| Crystal | Space group | Case | measured | Method | Result |
|---|---|---|---|---|---|
| IPb₂Sb | R3̄m | - | - | r2SCAN+rVV10 | total magnetic moment per atom 0.00 Bohr magnetons per atom |
| BaGaLaO₄ | P2₁2₁2₁ | V(O)⁰, O-rich | - | r2SCAN | E_f 4.74 eV |
| CrFe₅O₂₄P₆ | P1 | - | - | r2SCAN+U | ρ 3.67 g/cm³; ΔE vs. competing phases 8 meV/atom |
| AgInPo₄Zn₂ | I4̄ | no spin | - | HSE06 | ρ 7.14 g/cm³ |
| A15 GeV₃ | - | - | formation enthalpy -141.2 kJ/mol (cubic, 298 K) | PBEsol | ΔHf -0.39 eV atom⁻¹ |
| Co2Ni3 | I4/mmm | (001) surface | - | r2SCAN | surface energy γ 2.52 J/m² |
| Mg15SnB144N16 | R3m | - | - | r2SCAN | ΔHf -0.41 eV atom⁻¹ |
| Ga₄GeSb₂Te | I4̄2m | - | - | G0W0 with spin-orbit coupling | calculated electronic band gap 0.61 eV |
| ClMnO(001) surface | P2₁/m | - | - | r2SCAN+rVV10 | surface energy γ 0.13 J/m² |
| SrRhBi2 | Immm | (101) surface | - | r2SCAN+rVV10 | WF 3.08 eV |
| Co₄MnSi₂V | R3̄m | - | - | r2SCAN | total magnetic moment per atom 1.00 Bohr magnetons per atom |
| DyCoO3 | Pnma | - | volume 10.35 Å³/atom (diffraction) | r2SCAN+U | V/N 10.2 Å³/atom |
| KPZn | P6₃/mmc | - | - | r2SCAN+rVV10 | ΔHf -0.58 eV atom⁻¹ |
| Lu₁₁O₄₈PdY₁₂ | Cm | - | - | r2SCAN | total magnetic moment per atom 0.01 Bohr magnetons per atom |
| IrS₄ | P2₁/c | - | - | r2SCAN+rVV10 | modulus of elasticity in shear 24 GPa; modulus of elasticity 61 GPa |
| AsAuO₄ | C2/c | - | - | HSE06 | calculated electronic band gap 3.72 eV |
| SrSi7P10 | P1 | - | - | DD-r2SCANH with spin-orbit coupling | calculated electronic band gap 1.43 eV |
| BNbNi(111) surface | Cmcm | no spin | - | r2SCAN | WF 4.51 eV |
| AlCoNi₆ | Fm3̄m | - | - | r2SCAN | total magnetic moment per atom 0.67 Bohr magnetons per atom |
| AgCsSe₄ | P2₁2₁2₁ | - | volume 30.79 Å³/atom (diffraction) | r2SCAN+rVV10 | V/N 30.0 Å³/atom |
| Ir₃Zr₅(0001) surface | P6₁22 | - | - | r2SCAN | surface energy γ 1.82 J/m² |
| Si₃V₅ | I4/mcm | Nᵢ | - | r2SCAN | binding energy (BE) of one additional N atom 0.22 eV; relaxation volume Ω_rel of an interstitial nitrogen atom 4.4 Å^3; net spin moment change of the simulation cell after inserting one nitrogen atom 0.00 μB |
| BaSr3Ag4 | Pm | (100) surface | - | r2SCAN | surface energy γ 0.53 J/m² |
| chalcopyrite GeMgP₂ | - | - | - | r2SCANh | total magnetic moment per atom 0.00 Bohr magnetons per atom |